Calculations on Mg35Mn4GeO40 (Cm) with r²SCAN+U yield an electron mass in the lightest direction of 7.18 mₑ, an electrons' distance to the next band at their edge of 0.14 eV, an electrons' least distance to the next band, among the states near their edge of 0.04 eV, a distance from the electrons' edge to the other spin's of 0.00 eV, a hole mass in the lightest direction of 24.97 mₑ and a holes' distance to the next band at their edge of 0.54 eV.

Calculations on the (10$\bar{1}$4) face of VTiN$_{2}$ (No. 166) with GGA-PBEsol yield a surface energy of 1.2 J/m2.

Calculations on CrB-type PtHf with r²SCAN yield a volume of 19 Å³/atom. In the lab, PtHf (Pm-3m) shows a volume of 16.85 Å³/atom (diffraction).

Calculations on the (0 0 1) face of Ir$_{2}$AlO$_{6}$ (No. 60) with r²SCAN yield a work function of 6.1 eV.